{"formula": "TiNbN2", "sg": "R-3m", "case": "on the lattice of TiVN2", "xc": "optPBE-vdW", "electronic density of states near the Fermi level (within about 0.2 eV) [states/eV per atom]": 0.387, "⟨v_F⟩ [10⁵ m/s]": 7.671}
{"formula": "rhombohedral Ru2Co3Si10", "sg": "R-3m, no. 166", "case": "P = 7.5 GPa", "xc": "MACE-MPA-0 (machine-learned potential)", "V/N [Å^3/atom]": 13}
{"formula": "tetragonal ordered Mg0.5Zn0.5Ge0.5Si0.5As2", "sg": "I-4, no. 82", "case": "+2.4% [110] uniaxial strain", "xc": "MACE-MPA-0 (machine-learned potential)", "ΔE vs. the undeformed cell [meV atom⁻¹]": 2.655, "σ_uniaxial (tensile > 0) [GPa]": 1.468}
{"formula": "rhombohedral SrLa2SnO6", "sg": "R3, no. 146", "xc": "r2SCAN meta-GGA", "m_h* (harmonic average over directions) [m_0]": 1.665}
{"formula": "tetragonal MgMn2Rh3", "sg": "P4/mmm, no. 123", "xc": "MS1", "total magnetic moment per atom [μB per atom]": 1.3}
{"formula": "triclinic CuFeBr2I2", "sg": "P1, no. 1", "case": "biaxially strained by -2% in the (010) plane", "xc": "PET-OMat-S (machine-learned potential)", "V/N [Å^3/atom]": 35}
{"formula": "Ca7In3O2", "sg": "Cmmm", "case": "at 1 GPa", "xc": "SCAN+rVV10", "electronic density of states near the Fermi level (within about 0.4 eV) [states/eV per atom]": 0.307}
{"formula": "trigonal Li2SnBr6", "sg": "P-31m, no. 162", "xc": "rev-vdW-DF2", "average electron effective mass [m_0]": 0.43}
{"formula": "Cs2RbTl3I6", "sg": "C2/m", "case": "-2.4% biaxial strain in the (001) plane", "xc": "HSE06 hybrid DFT", "V/N [Å^3/atom]": 50}
{"formula": "trigonal WSSe", "sg": "P3m1, no. 156", "case": "P3m1 ordered phase, 13% dissimilar pairs", "xc": "r2SCAN+D3(BJ)", "V/N [Å^3/atom]": 19}
{"formula": "zircon-type YbVO4", "xc": "DD-r2SCANH", "remark": "4f levels left out", "computed min. direct gap [eV]": 5.410, "experimental value": "optical gap = 3.79 eV (at an unstated temperature, by optical absorption, on a single crystal)"}
{"formula": "trigonal ordered SnS0.2SeTe0.8", "sg": "P3m1, no. 156", "case": "+2% equibiaxial strain in (0001), other strain components zero", "xc": "rev-vdW-DF2", "electronic density of states near the Fermi level (within about 0.4 eV) [states/eV per atom]": 0.395, "ΔE vs. the undeformed cell [meV atom⁻¹]": 6.637, "direction-averaged in-plane stress σ_ip (positive for tension) [GPa]": 1.845}
{"formula": "orthorhombic LiGaS2", "sg": "Pmn2_1, no. 31", "xc": "PBE0", "remark": "doubtful: it includes the strain energy of another functional's geometry", "energy per atom referenced to the I-42d atomic arrangement [meV atom⁻¹]": 102.7}
{"formula": "triclinic ordered CsAl0.5Ga0.5C2O6", "sg": "P-1, no. 2", "case": "+2% strain along [100], no Poisson relaxation", "xc": "GGA-PBEsol", "strong-absorption edge at α = 10 × 10⁴ cm⁻¹ [eV]": 5.140, "optical reflectivity at a wavelength of 589 nm [%]": 7.568, "refractive index n (λ = 589 nm)": 1.759, "imaginary part of the refractive index at 589 nm": 0.000, "refractive index n (λ = 193 nm)": 2.113, "imaginary part of the refractive index at 193 nm": 0.529}
{"formula": "orthorhombic NbMnCoPt", "sg": "Pmmm, no. 47", "xc": "r2SCAN meta-GGA", "remark": "doubtful", "Θ_D (elastic) [K]": 388.4}
{"formula": "trigonal In2AlN2As", "sg": "P3m1, no. 156", "case": "+2% equibiaxial strain in (0001), other strain components zero", "xc": "r2SCAN meta-GGA", "direction-averaged in-plane stress σ_ip (positive for tension) [GPa]": 4.316}
{"formula": "cubic Fe7Ru", "sg": "Fm-3m, no. 225", "xc": "SevenNet-l3i5 (machine-learned potential)", "remark": "without LO-TO splitting", "highest Γ-point phonon frequency [cm-1]": 244}
{"formula": "VRuPdSi3", "sg": "Pmm2", "case": "on the lattice of VRuCoSi3", "xc": "HSE06 hybrid DFT", "electronic density of states near the Fermi level (within about 0.2 eV) [states/eV per atom]": 0.296}
{"formula": "Cd4ZnSeTe4", "sg": "R3m", "xc": "r2SCAN meta-GGA", "V/N [Å^3/atom]": 33}
{"formula": "As2Te3", "sg": "Pnma", "xc": "r2SCAN+D3(BJ)", "mass density [g/cc]": 5.766, "average nearest-neighbor distance [Å]": 2.704, "unit-cell edge length a [Å]": 14.21, "lattice constant b [Å]": 3.986, "lattice parameter c [Å]": 10.83, "average first-shell bond length around the Te site [Å]": 2.742, "experimental value": "As2Te3 (monoclinic, C2/m): density = 6.25 g/cm³"}
{"formula": "SnHgZn2S4", "sg": "I-42m", "case": "-3% biaxial strain in the (001) plane, other dimensions held", "xc": "GGA-PBEsol", "remark": "doubtful", "average electron effective mass [m_0]": 0.49}
{"formula": "rhombohedral SrMgPt4Sn2", "sg": "R-3m, no. 166", "case": "+1.5% [0001] uniaxial strain", "xc": "DFT-LDA", "electronic density of states near the Fermi level (within about 0.2 eV) [states/eV per atom]": 0.358}
{"formula": "tetragonal Fe8Sn", "sg": "I4/mmm, no. 139", "xc": "PET-OMat-S (machine-learned potential)", "V/N [Å^3/atom]": 13}
{"formula": "WGeO4", "sg": "P4/mmm", "case": "at 12 GPa", "xc": "GGA-PBEsol", "V/N [Å^3/atom]": 9}